Calculated properties

Ga3Fe [P42/mnm, #136] by PET-OMATPES (a learned potential that was trained on r²SCAN), at its own relaxed structure and not DFT's → mean atomic volume 15.5 Å^3/atom [measured: volume = 16.07 Å³/atom (diffraction)]
stibnite (Sb2S3) by PBE, Reuss's bound, as under hydrostatic pressure → bulk modulus B 11 GPa [measured: bulk modulus = 26.9 GPa (pressure-volume equation of state)]
YbAl2 [Fd-3m] by rVV10 → mean atomic volume 20.1 Å^3/atom
AuCdCsS2 [Cmme, #67] by LAK → computed bandgap 2.68 eV [measured: AuCdCsS2 (orthorhombic): band gap = 3.06 eV]
KB3O5 [P21/c, #14] by PET-OMat (a learned potential that was trained on PBE), at its own relaxed structure and not DFT's → mean atomic volume 12.6 Å^3/atom
ZnCr2O4 [Fd-3m] by BEEF-vdW → computed bandgap 1.78 eV
yttrium aluminum garnet (Al5Y3O12) by PBEsol, harmonic, on the crystal relaxed again in that (remark: without LO-TO splitting) → ω_max(Γ) 847 1/cm [measured: highest zone-centre phonon = 857 cm⁻¹ (garnet, powder, 300 K, Raman spectroscopy)]
GdFe3B4O12 [R32, #155] by PBE+U → bulk modulus B 158 GPa
Ni by PBE+D3 → elastic modulus C33 307 GPa, elastic modulus C44 149 GPa, elastic modulus C66 149 GPa [measured: C44 = 118 GPa (fcc, single crystal, 298 K)]
enargite-type Cu3PS4 by SCAN → length of lattice vector a 7.213 Å, unit-cell parameter b 6.269 Å, lattice parameter c 6.019 Å [measured: a = 7.289, b = 6.334, c = 6.083 Å (single crystal, 296 K, single-crystal XRD, on the paper's own axes)]
Ba4B11O20F [Cmc21, #36], on the r2SCAN structure by r²SCAN with independent particles and HSE06's gap, where absorption reaches 1 per μm → computed Eg^opt 7.07 eV
BaFeF4 [Cmc21] by HSE06+D3 (remark: in its own antiferromagnetic order) → net spin moment 0.00 μB per atom